Calculated properties

formula  space group  system  experiment  functional  remark  result
orthorhombic Ca₂SnO₄  Pbam  -  band gap = 5.05 eV  HISS  -  computed widest gap near the Fermi level 5.506 eV; computed gap between filled and empty levels 5.506 eV
triclinic NaBH₃  P-1  -  -  HSEsol  -  computed widest gap near the Fermi level 5.796 eV; computed gap between filled and empty levels 5.796 eV
Na2Ba2UO2S4  P-1  Cd substituting for Na, 25% Cd  -  PBEsol+SOC  doubtful: the moment doesn't fit the electron count, so bands are partly filled on this k-mesh  computed widest gap near the Fermi level 1.358 eV; computed gap between filled and empty levels 0.000 eV
tetragonal SrHfO₃  I4/mcm  Re-for-Hf substitution, 1/8 substitution  undoped SrHfO3 (cubic perovskite, Pm-3m): band gap = 6.1 eV  HISS  -  computed widest gap near the Fermi level 3.801 eV; computed gap between filled and empty levels 3.801 eV; net spin moment of the cell 3 μB; largest spin moment on one atom 1.802 μB
orthorhombic Hf₃N₂O₃  Cmc2₁  C-for-N substitution (3-fold site), 1/8 substitution  -  HSE06 hybrid DFT  -  computed widest gap near the Fermi level 1.804 eV; computed gap between filled and empty levels 1.785 eV; net spin moment of the cell 1 μB; largest spin moment on one atom 0.311 μB
monoclinic CdSn₃O₄  P2₁/m  N-for-O substitution (site 1 of 4), 1/16 substitution  -  r2SCAN meta-GGA  -  computed widest gap near the Fermi level 0.406 eV; computed gap between filled and empty levels 0.000 eV
H6CoN2Cl2  Imma  -  -  HSE06 hybrid DFT  -  computed widest gap near the Fermi level 3.029 eV; computed gap between filled and empty levels 3.029 eV; largest spin moment on one atom 0.933 μB
Mo3InS3  P63/m  neutral Mo-on-In antisite, 28-atom cell  -  PBE0-1/3  doubtful: the k-mesh, or the interpolation on it, may be too coarse  computed widest gap near the Fermi level 1.457 eV; computed gap between filled and empty levels 1.457 eV
rhombohedral NaBa₃TaO₆  R-3c  Ge-for-Ta substitution, 1/4 substitution  -  HSE06 hybrid DFT  -  computed widest gap near the Fermi level 4.451 eV; computed gap between filled and empty levels 0.000 eV; net spin moment of the cell 1 μB; largest spin moment on one atom 0.154 μB
monoclinic InGa₅Al₂P₈  Pm  neutral Ga-site vacancy (site 3 of 5), simulation box of 32 atoms  -  TM  -  computed widest gap near the Fermi level 1.195 eV; computed gap between filled and empty levels 0.000 eV
triclinic Al₁₂GeP₇As₂Sb₂  P1  short dopant–dopant distance  -  HSE06 hybrid DFT  doubtful  computed widest gap near the Fermi level 0.585 eV
triclinic Cs₂Se₂O₅  P1  Sb-for-Se substitution (6-fold site), 1/6 substitution  -  r2SCAN50  doubtful  computed widest gap near the Fermi level 5.190 eV
monoclinic ZnInF₅  C2/c  neutral He in an interstitial position, simulation box of 28 atoms  -  r2SCAN meta-GGA  -  computed widest gap near the Fermi level 3.917 eV; computed gap between filled and empty levels 3.917 eV
UB₂O₆  -  neutral O-site vacancy (next to 1 U) in a sheet, simulation box of 27 atoms  -  HSE06 hybrid DFT  doubtful  computed widest gap near the Fermi level 2.315 eV; net spin moment of the cell 2 μB
WSTe  -  Nb-for-W substitution (6-fold site) in a sheet, 1/12 substitution  -  HSE06 hybrid DFT  -  computed widest gap near the Fermi level 1.318 eV; computed gap between filled and empty levels 0.000 eV
tetragonal Cd₅S₂Se₃  I-4m2  -  -  optB88-vdW  -  computed widest gap near the Fermi level 0.573 eV; computed gap between filled and empty levels 0.573 eV
argutite (GeO₂)  -  B-for-Ge substitution, 25% B doping  undoped GeO2 (rutile, P42/mnm): band gap = 4.68 eV (10 K, optical absorption)  DFT (PBEsol)  doubtful: the moment doesn't fit the electron count, so bands are partly filled on this k-mesh  computed widest gap near the Fermi level 1.670 eV; computed gap between filled and empty levels 0.000 eV
AgZn2AlS4  I-42m  -  -  HSE06 hybrid DFT  -  computed widest gap near the Fermi level 3.104 eV; computed gap between filled and empty levels 3.104 eV
orthorhombic Cd₈S₅SeTe₂  Pmm2  As-for-Te substitution, 1/4 substitution  -  HLE16  doubtful  computed widest gap near the Fermi level 0.966 eV
triclinic K₃H₂GeNO₃  P-1  Si-for-Ge substitution, 1/4 substitution  -  mBEEF  -  computed widest gap near the Fermi level 3.899 eV; computed gap between filled and empty levels 3.899 eV
trigonal Cs₂MgCrH₆  P-3m1  -  -  HSE06 hybrid DFT  doubtful  computed widest gap near the Fermi level 2.120 eV
P4N3Cl11  R3  C substituting for N, 1 in 6  -  HSE06 hybrid DFT  -  computed widest gap near the Fermi level 2.348 eV; computed gap between filled and empty levels 1.629 eV; net spin moment of the cell 1 μB; largest spin moment on one atom 0.407 μB
orthorhombic KH₈N₃  C222₁  -  -  B1WC  -  computed widest gap near the Fermi level 3.671 eV; computed gap between filled and empty levels 3.671 eV
orthorhombic Mg₃CdO₄  Cmmm  -  -  HSE06 hybrid DFT  -  computed widest gap near the Fermi level 4.027 eV; computed gap between filled and empty levels 4.027 eV
orthorhombic YAlO₃  -  Ta-for-Y substitution, 1/8 substitution  -  r2SCAN meta-GGA  -  computed widest gap near the Fermi level 4.054 eV; computed gap between filled and empty levels 1.338 eV
triclinic InGaP₂  P1  Ru-for-Ga substitution (site 1 of 2), 1/8 substitution  undoped InGaP2 (phase not stated): band gap = 1.8 eV  HSE06 hybrid DFT  doubtful: a hybrid seldom loses a moment, so this one has probably kept a false state from its start  computed widest gap near the Fermi level 0.708 eV; computed gap between filled and empty levels 0.000 eV; net spin moment of the cell 0.000 μB; largest spin moment on one atom 0.000 μB
Mg2Pb5S4Se3  R3m  neutral S-on-Se antisite (site 2 of 3), 42-atom cell  -  HSE06 hybrid DFT  -  computed widest gap near the Fermi level 0.829 eV; computed gap between filled and empty levels 0.829 eV
ZrS  I41md  Hf substituting for Zr, 1 in 18  undoped ZrS (NaCl type, Fm-3m): band gap = 0 eV (a metal, no gap)  HISS+SOC  -  computed widest gap near the Fermi level 0.374 eV; computed gap between filled and empty levels 0.374 eV
PbCd5S3Se3  Cm  -  -  DD-r2SCANH  -  computed widest gap near the Fermi level 2.004 eV; computed gap between filled and empty levels 2.004 eV
La2GeS5  Pbam  -  -  M06-2X  doubtful  computed widest gap near the Fermi level 2.016 eV; computed gap between filled and empty levels 2.016 eV
CaSiO₃-walstromite  -  -  -  DSH  -  computed widest gap near the Fermi level 8.761 eV; computed gap between filled and empty levels 8.761 eV
BiInTe3  P-1  neutral Te vacancy (next to 1 In), 30-atom cell  -  HSE06+D3(BJ)  -  computed widest gap near the Fermi level 1.096 eV; computed gap between filled and empty levels 1.096 eV